Benchmark for C6H12N2S2 (P21/c)

### Volume
| source | value | notes |
|---|---|---|
| expt. | 9.41 Å³/atom | 293 K, diffraction |
| r2SCAN+rVV10 | 8.88 Å³/atom | calculated |